Compound  Space group  Case  Theory  Remark  Result  experimental value
TiW2NiSi4  Pm  +1.2% uniaxial strain along [010]  HSE06  -  computed band gap 0.00 eV  -
TiTaIrRu5  Pmm2  -  PET-OMat-S (machine-learned potential)  -  heat of formation -0.27 eV atom⁻¹  -
ScBiRu2O6  C2/m  -  PBEsol+DMFT  -  long-time d-shell moment in the paramagnet (maximum over sites) 0.395 Bohr magnetons; largest instantaneous d-shell magnetic moment 1.485 Bohr magnetons; ratio of the quasiparticle effective mass to the band mass 1.461  -
Mg2Mo4NiRh5  I4/mmm  +2% biaxial strain in the (001) plane  r²SCAN  -  near-Fermi-level density of states (DOS, window half-width ≈ 0.4 eV) 0.692 states/eV per atom; average in-plane stress (σ_xx + σ_yy)/2 (tensile > 0) 6.043 GPa  -
Nb5WCo4  P4/mmm  ε = +1.5% along [001], all other strain components zero  PBEsol  -  near-Fermi-level density of states (DOS, window half-width ≈ 0.2 eV) 1.175 states/eV per atom; strain energy E_s 3.573 meV/atom; longitudinal stress in uniaxial tension (+) or compression (−) 5.016 GPa  -
ordered LaAs0.8Sb0.2  I4/mmm  -  PET-OMat-S (machine-learned potential)  -  lowest zone-center optical phonon frequency (negative if imaginary) 38.76 cm^-1  -
MgFeSn  P4/nmm  parallel magnetic moments  PBEsol  -  cell volume per atom 18.3 A^3/atom  -
CS14  R-3m  at p = 6 GPa  r2SCAN+D3(BJ)  without LO-TO splitting  maximum zone-center phonon frequency (no LO-TO splitting) 1555 cm^-1  -
PdCu4  Immm  -  PBEsol  -  cell volume per atom 12.0 A^3/atom  PdCu4 (P42/m): volume 12.44 Å³/atom (diffraction)
BiGaTeO6  P312  -  SCAN+rVV10  -  cell volume per atom 12.7 A^3/atom  -
InAl5As4Sb2  P3m1  -  SOGGA  -  bulk elastic modulus 62 GPa  -
HgCu5  P-62m  -  BLYP  -  c33 211.6 GPa; c44 31.15 GPa; ν (Hill average) 0.385; polycrystalline longitudinal sound velocity 4.090 km/s; speed of sound (shear waves, polycrystal) 1.770 km/s; θ_D^el 247.8 K  -
Co2B  Pnma  -  r²SCAN  -  heat of formation -0.11 eV atom⁻¹  -
VTi3S4Te4  P3m1  -  LDA  -  magnetic moment 0.06 μB/atom  -
TiCr2NbO8  C222  at p = 4.5 GPa  r²SCAN  -  near-Fermi-level density of states (DOS, window half-width ≈ 0.4 eV) 0.179 states/eV per atom; spin polarization near the Fermi level 100 %; highest spin magnetic moment among all atomic sites 2.466 Bohr magnetons  -
HfWSe4  P2/m  -  LDA (VWN)  -  near-Fermi-level density of states (DOS, window half-width ≈ 0.2 eV) 0.535 states/eV per atom  -
Sr2ZrPbO6  R3  -  r²SCAN  doubtful  cell volume per atom 14.3 A^3/atom  -
C10H12N2Te4  P-1  -  r2SCAN+D3(BJ)  doubtful: it includes the strain energy of another functional's geometry  heat of formation 0.06 eV atom⁻¹  -
selenium  P42/mnm  -  HSE06+D3(BJ)  doubtful: the k-mesh, or the interpolation on it, may be too coarse  cell volume per atom 23.3 A^3/atom  Se (P21/c): volume 29.81 Å³/atom (299 K, diffraction)
SrMgO4  C2  (100) biaxial strain, ε = +1.5%  HSE06  -  maximum distance from O to its first-shell neighbors 1.477 Å; out-of-plane strain ε_⊥ for the (100) orientation -1.061 %  -
PtCo3Ni  R3m  +1.5% axial strain in the [010] direction  PBEsol  -  near-Fermi-level density of states (DOS, window half-width ≈ 0.2 eV) 1.143 states/eV per atom; spin polarization near the Fermi level -71.75 %; highest spin magnetic moment among all atomic sites 1.807 Bohr magnetons; strain energy E_s 2.604 meV/atom; longitudinal stress in uniaxial tension (+) or compression (−) 4.671 GPa  -
ordered TiCl1.5Br1.5  Amm2  (010) biaxial strain, ε = +3%  r2SCAN+D3(BJ)  -  maximum distance from Br to its first-shell neighbors 2.600 Å; out-of-plane strain ε_⊥ for the (010) orientation -1.298 %  -
ordered BaSn0.75Ge2.25  Cm  +0.8% axial strain in the [001] direction  HSE06  -  near-Fermi-level density of states (DOS, window half-width ≈ 0.4 eV) 0.349 states/eV per atom; strain energy E_s 0.390 meV/atom; longitudinal stress in uniaxial tension (+) or compression (−) 0.530 GPa  -
W2MoS2Se2Te2  P3m1  -  LDA  -  absorption edge at α = 10 μm⁻¹ 1.648 eV; power reflection coefficient at 589 nm 38.48 %; refractive index n (λ = 589 nm) 4.084; imaginary refractive index (589 nm) 0.841; refractive index n (λ = 193 nm) 1.810; imaginary refractive index (193 nm) 2.157  -